Calculated properties

HfTiN2 (P4/mmm), (110) surface, 8.7 Å film | PBE (remark: doubtful: it includes the strain energy of another functional's geometry) | E_surf 1.27 J/m^2
Sc2Ge2Te5 (#164), Ga at the Ge position, 1 in 8 | rVV10 | substitutional energy -0.24 eV
BeGeAs2 (#160) | RPBE (remark: doubtful) | incompressibility 60 GPa
wurtzite boron phosphide (10-10), 16.6 Å film | r2SCAN | calculated smallest valence-to-conduction band gap at the same k-point 1.605 eV [experiment: BP (F-43m): smallest direct gap 4.25 eV (film, photo- and electroreflectance)]
Nb (niobium metal), (001)-oriented film, about 10 Å thick, with Ag for the outermost Nb | PBE | work function 4.42 eV
NaTaN2 (#166), neutral Ta vacancy defect, 28-atom cell, from the pure elements | r2SCAN | defect formation energy 11.82 eV
cubic perovskite BaNbO3 | MACE-MPA-0 (machine-learned potential) | longitudinal sound velocity vl (polycrystalline) 6.240 km s⁻¹ | polycrystalline transverse sound velocity 3.326 km s⁻¹ | ΘD (elastic) 455.8 K
Ni2HgSi (110) (#123), 16.1 Å film | PBE | nearest-neighbor distance averaged over all atoms 2.456 angstrom | vertical distance between the film's topmost and bottommost nuclei 14.96 angstrom | shortest interatomic distance d_min 2.298 angstrom
fcc elemental silver (001), 12.4 Å film | PBEsol (remark: doubtful: it includes the strain energy of another functional's geometry) | E_surf 1.08 J/m^2 [experiment: Ag (Fm-3m): mean surface energy 1.1 J/m² (at the melting point)]
ordered ZnSe0.5S0.5 (#156), neutral S antisite on the Se site (site 1 of 2), 32-atom cell, from the pure elements | PET-OMat-S (machine-learned potential) | defect formation energy -0.23 eV
C40 chromium disilicide, neutral Si antisite on the Cr site, 27-atom cell | LAK | calculated energy separation between the highest filled and lowest empty states 0.063 eV
ZrGe2Si3N8 (R-3m) | B3LYP | calculated bandgap 2.58 eV
ScInN2 (P4/mmm), neutral N-on-In antisite, 32-atom cell, from the pure elements | MACE-MPA-0 (machine-learned potential) | defect formation energy 4.30 eV
Ti3SnS8 (#164), two-dimensional crystal, 2 layers | PBE+rVV10L | work function 6.12 eV
NaCrSe2 (R-3m), (11-20) surface, 5.5 Å film | r2SCAN | nearest-neighbor distance averaged over all atoms 2.586 angstrom | vertical distance between the film's topmost and bottommost nuclei 4.253 angstrom | shortest interatomic distance d_min 2.439 angstrom
MoSi7C8 (#160) | r2SCAN | average DOS within approximately ±0.4 eV of the Fermi level 0.128 states/eV per atom